DFT results

compound & space group & measured & functional & remark & result \\
\hline
GePbC$_{3}$ & R$\bar{3}$m & - & r2SCAN+rVV10 & - & density 7.892 g/cm³; average nearest-neighbor distance 1.801 Å; a 3.341 Å; unit cell dimension c 41.24 Å; average distance from the Pb site to its 3 nearest neighbors 2.173 Å \\
Pt$_{2}$IrGe & Fmmm & - & DFT (PBEsol) & - & density 18.48 g/cm³; average nearest-neighbor distance 2.532 Å; a 7.538 Å; b-axis length 7.799 Å; unit cell dimension c 8.008 Å; average distance from the Ir site to its 2 nearest neighbors 2.461 Å \\
NaRbTeSe & P3m1 & - & hybrid DFT (HSE06) & - & density 3.442 g/cm³; average nearest-neighbor distance 2.982 Å; a 5.439 Å; unit cell dimension c 5.933 Å; average distance from the Na site to its 12 nearest neighbors 3.942 Å \\
YCuOS & R-3m & - & DFT (r2SCAN) & - & density 5.412 g/cm³; average nearest-neighbor distance 2.310 Å; a 3.797 Å; unit cell dimension c 29.57 Å; average distance from the Y site to its 4 nearest neighbors 2.271 Å \\
Cd2BN2Cl & C2/c & - & DFT (r2SCAN) & - & density 4.756 g/cm³; average nearest-neighbor distance 1.840 Å; a 9.442 Å; b-axis length 7.006 Å; unit cell dimension c 6.845 Å; interaxial angle β in the conventional cell 112.7 degrees \\
AgHg$_{2}$TlSe$_{2}$S$_{2}$ & Cm & - & DFT (r2SCAN) & - & density 7.050 g/cm³; average nearest-neighbor distance 2.568 Å; a 15.77 Å; b-axis length 4.301 Å; unit cell dimension c 7.340 Å; interaxial angle β in the conventional cell 117.7 degrees \\
Mg$_{2}$SiO$_{4}$ & P$\bar{3}$m1 & Mg2SiO4 (olivine, Pnma): density = 3.22 g/cm³ & DFT (r2SCAN) & - & density 3.202 g/cm³; average nearest-neighbor distance 1.768 Å; a 5.939 Å; unit cell dimension c 4.777 Å; average distance from the Mg site to its 6 nearest neighbors 2.109 Å \\
ScPd$_{2}$InGa$_{2}$ & P$\bar{3}$m1 & - & DFT (r2SCAN) & - & density 8.211 g/cm³; average nearest-neighbor distance 2.679 Å; a 4.416 Å; unit cell dimension c 6.132 Å; average distance from the In site to its 14 nearest neighbors 3.027 Å \\
TiNbMoSi & P4mm & - & DFT (r2SCAN) & - & density 7.017 g/cm³; average nearest-neighbor distance 2.728 Å; a 3.313 Å; unit cell dimension c 5.710 Å; average distance from the Si site to its 14 nearest neighbors 2.912 Å \\
Zn2In3GaO8 & R-3m & - & DFT (r2SCAN) & - & density 6.593 g/cm³; average nearest-neighbor distance 2.040 Å; a 6.239 Å; unit cell dimension c 15.08 Å; average distance from the Zn site to its 4 nearest neighbors 2.020 Å \\
BaTe$_{3}$ & P$\bar{4}$2$_{1}$m & a = 7.915, c = 4.43 Å & DFT (PBEsol) & - & density 6.554 g/cm³; average nearest-neighbor distance 3.124 Å; a 7.879 Å; unit cell dimension c 4.246 Å; mean distance between the Te site and its first-shell neighbors 2.980 Å \\
ZrTiAs$_{2}$O & C2/m & - & DFT (r2SCAN) & - & density 5.480 g/cm³; average nearest-neighbor distance 2.224 Å; a 11.34 Å; b-axis length 5.274 Å; unit cell dimension c 7.152 Å; interaxial angle β in the conventional cell 120.2 degrees \\
AgCdScSe$_{3}$ & Cm & - & DFT (r2SCAN) & - & density 4.949 g/cm³; average nearest-neighbor distance 2.580 Å; a 14.13 Å; b-axis length 4.350 Å; unit cell dimension c 6.067 Å; interaxial angle β in the conventional cell 115.3 degrees \\
MgTeSe$_{4}$ & P2/c & - & DFT (r2SCAN) & - & density 4.744 g/cm³; average nearest-neighbor distance 2.497 Å; a 5.824 Å; b-axis length 7.790 Å; unit cell dimension c 7.258 Å; interaxial angle β in the conventional cell 96.02 degrees \\
BeCdHgS$_{3}$ & Cm & - & DFT (r2SCAN) & - & density 5.444 g/cm³; average nearest-neighbor distance 2.257 Å; a 12.99 Å; b-axis length 3.844 Å; unit cell dimension c 5.669 Å; interaxial angle β in the conventional cell 115.7 degrees \\
Ba$_{3}$Mg$_{3}$Sb$_{2}$AsH$_{3}$ & R3 & - & hybrid DFT (HSE06) & - & density 4.540 g/cm³; average nearest-neighbor distance 2.321 Å; a 8.078 Å; unit cell dimension c 15.65 Å; average distance from the Sb site to its 3 nearest neighbors 2.805 Å \\
Rb$_{2}$Mg$_{2}$PAs & P4mm & - & DFT (r2SCAN) & - & density 3.255 g/cm³; average nearest-neighbor distance 2.953 Å; a 4.546 Å; unit cell dimension c 8.036 Å; average distance from the Rb site to its 13 nearest neighbors 3.715 Å \\
MgAuP & P4/nmm & - & DFT (r2SCAN) & - & density 7.838 g/cm³; average nearest-neighbor distance 2.607 Å; a 4.070 Å; unit cell dimension c 6.453 Å; average distance from the Au site to its 12 nearest neighbors 2.840 Å \\
MgCd$_{3}$Te$_{4}$ & C2/m & - & DFT (r2SCAN) & - & density 6.448 g/cm³; a 14.25 Å; b-axis length 4.284 Å; unit cell dimension c 7.471 Å; interaxial angle β in the conventional cell 99.99 degrees; average distance from the Te site to its 6 nearest neighbors 3.043 Å \\
Li$_{2}$PbF$_{6}$ & P$\bar{3}$1m & a = 5.01, c = 4.66 Å (Li2ZrF6 type) & DFT (r2SCAN) & - & density 5.505 g/cm³; average nearest-neighbor distance 2.006 Å; a 5.000 Å; unit cell dimension c 4.667 Å; average distance from the Pb site to its 6 nearest neighbors 2.083 Å \\
Ca$_{2}$Al$_{3}$Ge & P$\bar{6}$m2 & - & DFT (r2SCAN) & - & density 2.675 g/cm³; average nearest-neighbor distance 2.767 Å; a 4.316 Å; unit cell dimension c 8.996 Å; average distance from the Ca site to its 12 nearest neighbors 3.357 Å \\
Pt$_{3}$In & P6$_{3}$/mmc & Pt3In (yixunite, Pm-3m): density = 18.33 g/cm³ (given as specific gravity) & DFT (r2SCAN) & - & density 17.87 g/cm³; average nearest-neighbor distance 2.814 Å; a 5.702 Å; unit cell dimension c 4.620 Å; average distance from the Pt site to its 12 nearest neighbors 2.841 Å \\
PtPdCoNi3 & R3m & - & DFT (r2SCAN) & - & density 12.13 g/cm³; average nearest-neighbor distance 2.455 Å; a 4.728 Å; unit cell dimension c 11.38 Å; average distance between Ni and its 6 nearest neighbours 2.355 Å; average distance between Co and its 6 nearest neighbours 2.337 Å \\
Ti$_{2}$Ru$_{3}$AgAl$_{2}$ & P4/mmm & - & DFT (r2SCAN) & - & density 8.044 g/cm³; average nearest-neighbor distance 2.626 Å; a 3.084 Å; unit cell dimension c 12.17 Å; average distance from the Ag site to its 8 nearest neighbors 2.754 Å \\
B$_{6}$Si & R$\bar{3}$m & B6Si (orthorhombic, Pnnm): density = 2.47 g/cm³ & DFT (r2SCAN) & - & density 2.361 g/cm³; average nearest-neighbor distance 1.785 Å; a 6.171 Å; unit cell dimension c 11.90 Å; average distance between Si and its 3 nearest neighbours 1.951 Å \\
HfMo3N4 & I4/mmm & - & DFT (r2SCAN) & - & density 10.35 g/cm³; average nearest-neighbor distance 2.167 Å; a 4.391 Å; unit cell dimension c 8.697 Å; average distance from the Mo site to its 6 nearest neighbors 2.186 Å \\
Ba$_{3}$Se$_{2}$Te & P$\bar{3}$m1 & - & DFT (r2SCAN) & - & density 4.951 g/cm³; average nearest-neighbor distance 3.369 Å; a 4.791 Å; unit cell dimension c 11.77 Å; average distance from the Ba site to its 6 nearest neighbors 3.392 Å \\
Sr4SnAs & Cmcm & - & DFT (r2SCAN) & - & density 4.203 g/cm³; average nearest-neighbor distance 3.294 Å; a 6.970 Å; b-axis length 17.56 Å; unit cell dimension c 7.027 Å; average distance from the Sn site to its 9 nearest neighbors 3.484 Å \\
Ru$_{2}$FePd$_{5}$ & I4/mmm & - & DFT (PBEsol) & not the ground state & density 11.76 g/cm³; average nearest-neighbor distance 2.684 Å; a 3.811 Å; unit cell dimension c 15.37 Å; average distance from the Ru site to its 12 nearest neighbors 2.697 Å \\
Cu$_{3}$S$_{2}$ & R32 & - & DFT (r2SCAN) & - & density 5.598 g/cm³; average nearest-neighbor distance 2.312 Å; a 5.924 Å; unit cell dimension c 7.459 Å; average distance from the Cu site to its 8 nearest neighbors 2.497 Å \\
Ni2In-type MnPtGa & - & a = 4.328, c = 5.576 Å (diffraction) & DFT (r2SCAN) & - & density 11.72 g/cm³; average nearest-neighbor distance 2.597 Å; a 4.319 Å; unit cell dimension c 5.611 Å; average distance from the Mn site to its 14 nearest neighbors 2.853 Å \\
WTi$_{2}$S$_{5}$Te & P3m1 & - & rVV10 & - & density 5.159 g/cm³; average nearest-neighbor distance 2.490 Å; a 3.352 Å; unit cell dimension c 18.77 Å; average distance from the Ti site to its 6 nearest neighbors 2.537 Å \\